DFT results

[HSE06] rhombohedral GaSc3O6 (R-3), at 3 GPa: theoretical VBM–CBM gap = 6.1 eV
[PBE] tetragonal ScGaAl2N4 (P4/mmm): average electron effective mass = 0.23 m0
[r2SCAN+rVV10] tetragonal CdSnO2 (P4mm), at 3 GPa: average volume per atom = 16 Å³ per atom
[PBEsol] t-ZrO2, -1.2% uniaxial strain along [001] (remark: without LO-TO splitting): highest phonon wavenumber at q = 0 (without LO–TO splitting) = 655 cm-1 [measured: unstrained ZrO2 (tetragonal, P42/nmc): highest zone-centre phonon = 648 cm⁻¹ (powder, Raman spectroscopy)]
[PBEsol] monoclinic LaHfFe4Si4 (C2/m) (remark: doubtful: it includes the strain energy of another functional's geometry): E_f = -0.6 eV atom⁻¹
[PET-MAD-S 1.6 (machine-learned potential)] rhombohedral LiNO3 (R-3c), +2.25% uniaxial strain along [11-20]: average volume per atom = 10 Å³ per atom
[PET-OMat-S (machine-learned potential)] tetragonal YScN2 (P4/mmm): modulus of rigidity (Hill average) = 130.3 GPa, Young's modulus (Voigt–Reuss–Hill average) = 311.3 GPa, single-crystal elastic constant C11 = 344.6 GPa, single-crystal elastic constant C12 = 76.66 GPa, single-crystal elastic constant C13 = 86.96 GPa, single-crystal elastic constant C33 = 340.5 GPa
[HSE06] BiSb3Te6, two-dimensional structure, +1% biaxial strain in its plane: EA = 4.3 eV